{"compound": "CdTbCsSe3", "space_group": "No. 63", "lab value": "a = 4.261, b = 15.832, c = 11.11 Å (153 K, diffraction, on the paper's own axes)", "method": "LAK", "unit-cell parameter a [Å]": 4.348, "cell parameter along the b axis [Å]": 16.147, "lattice constant c [Å]": 11.337}
{"compound": "alpha-Al2O3", "space_group": "R-3c", "lab value": "a = 4.754, c = 12.982 Å (diffraction)", "method": "HSEsol", "unit-cell parameter a [Å]": 4.729, "lattice constant c [Å]": 12.906}
{"compound": "In2Na2SiS6", "space_group": "No. 9", "method": "AM05", "unit-cell parameter a [Å]": 11.973, "cell parameter along the b axis [Å]": 8.034, "lattice constant c [Å]": 12.336, "β angle [deg]": 107.76}
{"compound": "orthorhombic RhLaO3", "lab value": "a = 3.94 Å (perovskite, only a listed, on the paper's own axes)", "method": "vdW-DF-cx", "unit-cell parameter a [Å]": 5.781, "cell parameter along the b axis [Å]": 7.855, "lattice constant c [Å]": 5.443}
{"compound": "xenotime TmPO4", "lab value": "a = 6.839, c = 5.986 Å (tetragonal)", "method": "HSE06+D3", "unit-cell parameter a [Å]": 6.762, "lattice constant c [Å]": 5.919}
{"compound": "half-Heusler BiPdLa", "lab value": "a = 6.82 Å", "method": "vdW-DF-cx", "unit-cell parameter a [Å]": 6.855}
{"compound": "YB6", "space_group": "No. 221", "lab value": "a = 4.1 Å (cubic)", "method": "vdW-DF2", "unit-cell parameter a [Å]": 4.123}
{"compound": "hexagonal Laves phase Fe2Sc", "space_group": "No. 194", "lab value": "a = 4.974, c = 8.135 Å (300 K, powder XRD)", "method": "r2SCAN+D4", "unit-cell parameter a [Å]": 4.972, "lattice constant c [Å]": 8.108}
{"compound": "wolframite-type TaInO4", "lab value": "a = 4.826, b = 5.775, c = 5.155 Å (wolframite, powder XRD, on the paper's own axes)", "method": "HSE06+D3", "unit-cell parameter a [Å]": 4.811, "cell parameter along the b axis [Å]": 5.753, "lattice constant c [Å]": 5.132, "β angle [deg]": 91.30}
{"compound": "BiAgP2Se6", "space_group": "No. 148", "lab value": "a = 6.652, c = 39.615 Å (293 K, diffraction)", "method": "DFT-LDA", "unit-cell parameter a [Å]": 6.545, "lattice constant c [Å]": 38.542}
{"compound": "Al5Co2", "space_group": "No. 194", "lab value": "a = 7.656, c = 7.593 Å", "method": "revTPSS", "unit-cell parameter a [Å]": 7.600, "lattice constant c [Å]": 7.522}
{"compound": "Ga2Ru", "space_group": "No. 70", "lab value": "a = 8.19, c = 8.712 Å (orthorhombic TiSi2 type, ceramic, powder XRD, on the paper's own axes)", "method": "PBE+D3", "unit-cell parameter a [Å]": 4.728, "cell parameter along the b axis [Å]": 8.153, "lattice constant c [Å]": 8.697}
{"compound": "calcite-type VBO3", "space_group": "R-3c", "lab value": "a = 4.573, c = 14.32 Å (diffraction)", "method": "SCAN", "unit-cell parameter a [Å]": 4.615, "lattice constant c [Å]": 14.500}
{"compound": "CuHgSe2O6", "space_group": "No. 14", "method": "rVV10", "unit-cell parameter a [Å]": 7.744, "cell parameter along the b axis [Å]": 10.482, "lattice constant c [Å]": 7.465, "β angle [deg]": 94.00}
{"compound": "tetragonal VEuO4", "space_group": "No. 141", "lab value": "a = 7.237, c = 6.367 Å (zircon)", "method": "rVV10", "unit-cell parameter a [Å]": 7.317, "lattice constant c [Å]": 6.453}
{"compound": "KSb5S8", "space_group": "No. 7", "method": "r2SCAN0", "unit-cell parameter a [Å]": 8.329, "cell parameter along the b axis [Å]": 19.844, "lattice constant c [Å]": 12.374, "β angle [deg]": 131.36}
{"compound": "Rb2CuCl4", "space_group": "Cmce", "lab value": "a = 15.534, b = 7.197, c = 7.187 Å (diffraction, on the paper's own axes)", "method": "vdW-DF-cx", "unit-cell parameter a [Å]": 15.688, "cell parameter along the b axis [Å]": 7.022, "lattice constant c [Å]": 7.022}
{"compound": "ThOSe", "space_group": "No. 129", "lab value": "a = 4.04, c = 7.02 Å (PbFCl type)", "method": "vdW-DF2", "unit-cell parameter a [Å]": 4.131, "lattice constant c [Å]": 7.328}
{"compound": "Al4BaSe7", "space_group": "No. 7", "method": "HSE06+D3", "unit-cell parameter a [Å]": 7.554, "cell parameter along the b axis [Å]": 6.431, "lattice constant c [Å]": 14.479, "β angle [deg]": 121.24}
{"compound": "zabuyelite (Li2CO3)", "space_group": "No. 15", "lab value": "a = 8.361, b = 4.977, c = 6.196 Å (298 K, neutron powder diffraction, on the paper's own axes)", "method": "rVV10", "unit-cell parameter a [Å]": 8.386, "cell parameter along the b axis [Å]": 4.991, "lattice constant c [Å]": 6.141, "β angle [deg]": 114.63}
{"compound": "ErPt3", "space_group": "Pm-3m", "lab value": "a = 4.05 Å (ordered Cu3Au type)", "method": "OFR2", "unit-cell parameter a [Å]": 4.046}
{"compound": "KAg2SbS4", "space_group": "I-42m", "lab value": "a = 6.886, c = 8.438 Å (diffraction)", "method": "vdW-DF-cx", "unit-cell parameter a [Å]": 6.840, "lattice constant c [Å]": 8.388}
{"compound": "alpha-Zr", "lab value": "a = 3.232, c = 5.147 Å (alpha, close-packed hexagonal)", "method": "revPBE+D3", "unit-cell parameter a [Å]": 3.165, "lattice constant c [Å]": 5.090}
{"compound": "monoclinic Sn5Cu6", "lab value": "a = 11.022, b = 7.282, c = 9.827 Å (on the paper's own axes)", "method": "vdW-DF2", "unit-cell parameter a [Å]": 11.596, "cell parameter along the b axis [Å]": 7.674, "lattice constant c [Å]": 10.501, "β angle [deg]": 98.30}
{"compound": "trigonal ZrLi2F6", "lab value": "a = 4.98, c = 4.66 Å (diffraction)", "method": "HSE06 hybrid DFT", "unit-cell parameter a [Å]": 4.988, "lattice constant c [Å]": 4.661}
{"compound": "zircon VDyO4", "lab value": "a = 7.12, c = 6.29 Å (powder XRD)", "method": "MS2", "unit-cell parameter a [Å]": 7.110, "lattice constant c [Å]": 6.253}
{"compound": "Cr23C6", "space_group": "Fm-3m", "lab value": "a = 10.638 Å (cubic)", "method": "r2SCAN+D3", "unit-cell parameter a [Å]": 10.580}
{"compound": "SnZrS3", "space_group": "No. 62", "lab value": "a = 9.188, b = 3.717, c = 13.839 Å (diffraction, on the paper's own axes)", "method": "r2SCAN0", "unit-cell parameter a [Å]": 9.426, "cell parameter along the b axis [Å]": 3.730, "lattice constant c [Å]": 14.259}
{"compound": "Nb2C", "space_group": "No. 62", "method": "OFR2", "unit-cell parameter a [Å]": 10.951, "cell parameter along the b axis [Å]": 3.086, "lattice constant c [Å]": 4.962}
{"compound": "CaC2-type SrC2", "lab value": "a = 4.11 Å", "method": "PBE0", "unit-cell parameter a [Å]": 4.107, "lattice constant c [Å]": 6.788}
{"compound": "WB4", "space_group": "No. 194", "method": "optB86b-vdW", "unit-cell parameter a [Å]": 2.952, "lattice constant c [Å]": 10.998}
{"compound": "A15 GaMo3", "space_group": "No. 223", "lab value": "a = 4.938 Å (35 K, diffraction)", "method": "BEEF-vdW", "unit-cell parameter a [Å]": 4.974}